{"formula": "KLiTa2O6", "sg": "R3", "case": "+0.75% biaxial strain in the (0001) plane", "xc": "DFT (PBEsol)", "average high-frequency dielectric constant": 5.047, "polarization-averaged long-wavelength refractive index": 2.247, "ne − no": -0.049}
{"formula": "V4Sn2O9F2", "sg": "C2/m", "xc": "PBE+U", "E_f [eV/atom]": -2.35}
{"formula": "1T-hafnium diselenide", "measured": "smallest direct gap = 2.02 eV (1T, reflectivity)", "xc": "DFT (PBEsol)", "computed smallest direct gap [eV]": 1.321}
{"formula": "wurtzite cadmium selenide", "case": "-0.8% biaxial strain in the (11-20) plane", "measured": "unstrained CdSe (P63mc): density = 5.74 g/cm³ (300 K); unstrained CdSe (wurtzite, P63mc): a = 4.3, c = 7.007 Å", "xc": "DFT (PBEsol)", "unit-cell edge length a [Å]": 4.292, "c lattice constant [Å]": 6.975, "ρ_calc [g cm⁻³]": 5.663, "mean nearest-neighbor separation [Å]": 2.628, "minimum distance from Cd to its nearest neighbors [Å]": 2.628, "maximum first-shell bond length around cadmium [Å]": 2.634}
{"formula": "P", "sg": "Cmce", "case": "+1.6% biaxial strain in the (010) plane", "xc": "DFT (LDA)", "density of states N(E) averaged over approximately EF ± 0.2 eV [states/eV per atom]": 0.047}
{"formula": "MgZnO2", "sg": "R3m", "case": "+2.4% biaxial strain in the (0001) plane", "xc": "DFT (PBEsol)", "static dielectric constant ε0": 8.1}
{"formula": "tetradymite-type Sb2SeTe2", "measured": "a = 4.188, c = 29.937 Å (302 K, diffraction)", "xc": "PBE+D3(BJ)", "unit-cell edge length a [Å]": 4.188, "c lattice constant [Å]": 29.31, "ρ_calc [g cm⁻³]": 6.464, "mean nearest-neighbor separation [Å]": 2.987}
{"formula": "Nb3Se4S2", "case": "atomically thin sheet", "xc": "DFT (PBE)", "vacuum work function [eV]": 4.99}